QSGW predicts that orthorhombic SrSe3 in Aea2 has a calculated band gap E_g of 2.01 eV.
DD-RSH-CAM with spin-orbit coupling predicts that beta-NaFeO2-type zinc germanium nitride has a calculated band gap E_g of 3.75 eV. Measurements on it find a band gap of 3.2 eV (powder, diffuse reflectance at room temperature).